Computed values

Q: What does PBE give for GaCsOTe (Pmm2) (remark: doubtful: it includes the strain energy of another functional's geometry)?
A: The formation energy is -0.9 eV/atom.

Task: estimate the MACE-MPA-0 (machine-learned potential) result for GaCuS₂ (P3m1).
Answer: formation energy -0.5 eV/atom

Task: estimate the MACE-MPA-0 (machine-learned potential) result for In₃ScO₆ (Cm).
Answer: formation energy -2.2 eV/atom

Task: estimate the LDA result for AlGaIn₂P₄ (P3m1) (remark: doubtful: it includes the strain energy of another functional's geometry).
Answer: formation energy -0.3 eV/atom

Task: estimate the PBE result for ferroelectric LiNbO3 (R3c).
Answer: formation energy -2.6 eV/atom
When LiNbO3 (R3c) is measured, the formation enthalpy is -1342 kJ/mol (rhombohedral, powder, 298 K, oxide melt solution calorimetry with thermochemical cycle).

Q: What does SevenNet-0 (machine-learned potential) give for Sn3CdO4 (C2/m) (remark: doubtful: it includes the strain energy of another functional's geometry)?
A: The formation energy is -1.1 eV/atom.

Q: What does PBEsol give for rhombohedral BiFeO3 (R3c) (remark: not the ground state; doubtful)?
A: The formation energy is -1.3 eV/atom.

Q: What does PBEsol give for Ga₂Tl₂SeTe₃ (Cmmm)?
A: The formation energy is -0.4 eV/atom.